First-principles data

When HgAg₂SiSe₂S₂ [C2] is calculated with r2SCAN, the shear modulus is 14 GPa and the Young modulus is 39 GPa.

When Au3HfTe4 [P-43m] is calculated with r²SCAN+rVV10, the shear modulus is 16 GPa and the Young modulus is 42 GPa.

When BeNb₄C₂ [Cmcm] is calculated with r2SCAN, the shear modulus is 127 GPa and the Young modulus is 322 GPa.

We ran r2SCAN on NaAgF2 [R-3m] and found that its shear modulus is 13 GPa and its Young modulus is 36 GPa.

We ran r2SCAN on Al₂Zn₃S₆ [R3] and found that its shear modulus is 30 GPa and its Young modulus is 76 GPa.

We ran r2SCAN on rock-salt YN [Fm-3m] and found that its shear modulus is 129 GPa and its Young modulus is 308 GPa.

When Ga₆Co₅Mn [Immm] is calculated with r2SCAN, the shear modulus is 69 GPa and the Young modulus is 183 GPa.

We ran r2SCAN on MnRhAs [P-62m] and found that its shear modulus is 53 GPa and its Young modulus is 142 GPa.

When Nb₅B₆ [Cmmm] is calculated with r2SCAN, the shear modulus is 213.5 GPa and the Young modulus is 511 GPa.

We ran r²SCAN+rVV10 on half-Heusler PdScSb [F-43m] and found that its shear modulus is 52 GPa and its Young modulus is 135 GPa.

When La2Co3 [Cmce] is calculated with r2SCAN, the shear modulus is 15 GPa and the Young modulus is 41 GPa.

We ran r²SCAN+rVV10 on Sc₂CsF₇ [Cmmm] and found that its shear modulus is 45 GPa and its Young modulus is 116 GPa.

We ran r2SCAN on Fe4Ni [Fmmm] and found that its shear modulus is 55 GPa and its Young modulus is 149 GPa.

When K2GeTe4 [P21/c] is calculated with r²SCAN+rVV10, the shear modulus is 7 GPa and the Young modulus is 17 GPa.

We ran r2SCAN on Y₄PbN₃ [P6₃/mmc] and found that its shear modulus is 80 GPa and its Young modulus is 197 GPa.

We ran r²SCAN+U on β-CrAsO₄ and found that its shear modulus is 67 GPa and its Young modulus is 166 GPa.

When Ag2ZnSnTe4 [I-4] is calculated with r²SCAN+rVV10, the shear modulus is 15 GPa and the Young modulus is 41 GPa.

We ran r²SCAN+rVV10 on Li₂RbSb [Pmmn] and found that its shear modulus is 12 GPa and its Young modulus is 30 GPa.

When Al₂Cu₂Se₃S [C2] is calculated with r²SCAN+rVV10, the shear modulus is 33 GPa and the Young modulus is 86 GPa.

When AlNaO₂ [Fd-3m] is calculated with r2SCAN, the shear modulus is 25 GPa and the Young modulus is 70 GPa.

When GaTi4N3 [P63/mmc] is calculated with r2SCAN, the shear modulus is 158 GPa and the Young modulus is 382 GPa.

When orthorhombic MgSiN₂ [Pna2₁] is calculated with r2SCAN, the shear modulus is 114 GPa and the Young modulus is 284 GPa. When MgSiN2 (Pna21) is measured, the shear modulus is 113 GPa (powder) and the Young's modulus is 281 GPa (ceramic).

When GdLa₃O [Pm-3m] is calculated with r2SCAN, the shear modulus is 27 GPa and the Young modulus is 68 GPa.

We ran r2SCAN on ZnRu₃Zr₈ [P422] and found that its shear modulus is 28 GPa and its Young modulus is 79 GPa.